NbO₆PbSnZr [No. 44], +1.5% uniaxial strain along [100]
functional: SevenNet-l3i5 (machine-learned potential)
mean atomic volume: 15 Å³ per atom

B₅N₆Sb [No. 156]
functional: SevenNet-l3i5 (machine-learned potential)
mean atomic volume: 7 Å³ per atom

rhombohedral Sb
functional: SevenNet-0 (machine-learned potential)
mean atomic volume: 32 Å³ per atom
experiment: volume = 29.99 Å³/atom (78 K, diffraction)

Si₅Ta₃ [No. 123], at 5 GPa
functional: r2SCAN
mean atomic volume: 15 Å³ per atom

N₂OSiTi [No. 9], +2.4% biaxial strain in the (010) plane
functional: MACE-MPA-0 (machine-learned potential)
mean atomic volume: 14 Å³ per atom

CIn₃Ni₉ [No. 123]
functional: PBE
mean atomic volume: 13 Å³ per atom

O₂PbSTi [No. 99], at 5 GPa
functional: PBE
mean atomic volume: 16 Å³ per atom

BaCuFeO₅Y [No. 99], -2.4% biaxial strain in the (001) plane
functional: CHGNet 0.3.0 (machine-learned potential)
mean atomic volume: 13 Å³ per atom